[PBE0] takedaite (tricalcium borate): calculated direct band gap = 7.41 eV, theoretical density = 3.09 g/cm3, E_hull (compound itself excluded from the hull) = -43 meV atom⁻¹ [measured: density = 3.11 g/cm³ (takedaite, calculated from cell, X-ray)]
[r2SCAN0] Li2BeCl4 [Pmn21]: calculated direct band gap = 8.84 eV, theoretical density = 1.83 g/cm3
[r2SCAN+rVV10] As4Te4 [P21/c]: calculated direct band gap = 0.74 eV
[HSE06] AuGa3O6 [P2/m]: calculated direct band gap = 3.26 eV, theoretical density = 6.47 g/cm3
[r2SCAN+rVV10] HoCCl6 [P2/m] (remark: 4f levels left out): calculated direct band gap = 3.44 eV
[r²SCAN] rhombohedral perovskite lanthanum aluminium oxide: calculated direct band gap = 4.44 eV [measured: band gap = 5.6 eV (single crystal, optical measurement)]
[r2SCAN+rVV10] BiRuF7 [P21]: calculated direct band gap = 0.64 eV
[HSE06] Cs3KLiInSn3 [Cc]: calculated direct band gap = 1.18 eV, calculated band gap with SOC = 1.17 eV
[r2SCANh] Lu2MgWO4N2 [P21]: calculated direct band gap = 4.18 eV, calculated band gap with SOC = 4.02 eV, theoretical density = 9.47 g/cm3, E_hull (compound itself excluded from the hull) = 100 meV atom⁻¹
[r²SCAN] Li5Cd4Al2VS12 [P-4]: calculated direct band gap = 0.92 eV
[HSE06] CsGeI3 [P212121]: calculated direct band gap = 3.46 eV [measured: CsGeI3 (R3m): band gap = 1.63 eV]
[HSE06] La2Re3O9 [I23]: calculated direct band gap = 2.00 eV, theoretical density = 8.78 g/cm3, E_hull (compound itself excluded from the hull) = 28 meV atom⁻¹
[r2SCAN+rVV10] GeS3 [C2]: calculated direct band gap = 2.38 eV
[HSE06] AgZn2InSe4 [I-42m]: calculated direct band gap = 1.53 eV
[HSE06] Mg3SiO4F2 [Pnma]: calculated direct band gap = 7.19 eV
[HSE06] CaMgZr2N4 [R-3m]: calculated direct band gap = 2.58 eV
[HSE06] TlCd5O(OH)6F5 [P1]: calculated direct band gap = 3.06 eV, calculated band gap with SOC = 2.85 eV
[HSE06] beta-cristobalite-like carbon dioxide: calculated direct band gap = 10.11 eV
[HSE06] InReO4 [I41md]: calculated direct band gap = 0.60 eV
[HSE06] Na6BaI8 [Fm-3m]: calculated direct band gap = 4.57 eV
[r2SCAN+U] Mg2MoO4 [Fd-3m]: calculated direct band gap = 2.35 eV
[r2SCAN+rVV10] GeV2S7 [P-1]: calculated direct band gap = 0.21 eV
[HSE06] Cs2AgVSe4 [Fddd]: calculated direct band gap = 2.22 eV, theoretical density = 3.09 g/cm3, E_hull (compound itself excluded from the hull) = 101 meV atom⁻¹
[r2SCAN+U] Ni2MnGeO6 [P-1]: calculated direct band gap = 2.45 eV